With r²SCAN+rVV10, we obtain for HgSiTe2 (I4/mcm) an atomic volume of 31 A^3/atom. Calculations on MnTi7O16 (P21/m) with DFT-r2SCAN yield an atomic volume of 11 A^3/atom. With G0W0 with the Wannier-Mott model (from r²SCAN), we obtain for MgAl2SiP4 (I-42m) (remark: with the binding by the Wannier-Mott model) a calculated E_g^opt (G0W0+BSE) of 2.47 eV and a G0W0-BSE energy of the first direct exciton of 2.47 eV. With DFT-r2SCAN, we obtain for Li8Ti12B32F (R-3m) an average surface energy of the equilibrium crystal shape of 0.71 J m⁻², a surface area fraction of the dominant form on the equilibrium crystal shape of 80 %, a Wulff shape flatness of 10.66, a crystal elongation from the Wulff construction of 1 and a sphericity (Wulff construction) of 0.43. With DFT-HSE06, we obtain for Mg2CdS3 (P-3m1) a calculated direct gap E_g^dir of 3.02 eV. Calculations on V2WO8 (P-3m1) with r²SCAN+D4 yield a bulk elastic modulus of 45 GPa. Calculations on BaSi2O2N2 (Pbcn) with DFT-r2SCAN yield an atomic volume of 13 A^3/atom. As measured, it has a volume of 13.27 Å³/atom (diffraction). With DFT-r2SCAN, we obtain for NaCa14Ru(O2)16 (C2/m) a G of 40 GPa and a modulus of elasticity in tension of 104 GPa. Calculations on B2AsP (Pca2_1) with the study of doping limits (r²SCAN, against HSE06's band edges) yield an n-type doping limit (E_CBM − E_F) of -0.08 eV and a p-type dopability limit above the valence band edge of -1.03 eV. Calculations on LaP5 (P2_1/m) with DFT-r2SCAN yield a G of 26 GPa and a modulus of elasticity in tension of 64 GPa. With DFT-r2SCAN, we obtain for La4NiCd (F-43m) an E_f of -0.3 eV/atom. With DFT-r2SCAN, we obtain for Sc2Re3Si (P6_3/mmc) a G of 97 GPa and a modulus of elasticity in tension of 252 GPa. With DFT-r2SCAN, we obtain for Zn5Ga2O8 (R3m) an E_f of -1.8 eV/atom. Calculations on Al4Ge3O12 (P2_12_12) (carriers: electrons) with DFT-HSE06 yield a minimum eigenvalue of the electron effective mass tensor at the HSE06 level of 0.38 m_e, a m_e* (HSE06, heaviest direction) of 0.43 m_e, an assured m*_DOS,e (HSE06) of 0.40 m_e, a HSE06 Fermi surface complexity factor for electrons of 1, an assured electron complexity factor (HSE06) of 1 and a min[E_CB2(k) − E_CB1(k)] for k near the CBM (HSE06) of 1.76 eV. Calculations on Na3Ge3TaSi2O14 (P1) with DFT-r2SCAN yield a theoretical density of 4.39 g/cc, a signed distance to the hull of all other phases (positive above) of 35 meV atom⁻¹ and a cohesive energy per atom of 5.52 eV/atom. Calculations on CsInW2O8 (P-3m1) with DFT-r2SCAN yield a theoretical density of 5.04 g/cc, a signed distance to the hull of all other phases (positive above) of 25 meV atom⁻¹ and a cohesive energy per atom of 5.74 eV/atom.